| crystal | space group | method | volume [Å³/atom] | experiment |
|---|---|---|---|---|
| UBi (uranium monobismuthide) | No. 225 | hybrid DFT (HSE06) | 35 | volume = 32.22 Å³/atom (diffraction) |
| Pb8Mg2Te5SSe4 | No. 38 | DFT (r2SCAN) | 31 | - |
| Sc4C2STe | Amm2 | PET-OMAD-S (machine-learned potential) | 16 | - |
| PdAg | No. 187 | DFT (r2SCAN) | 16 | - |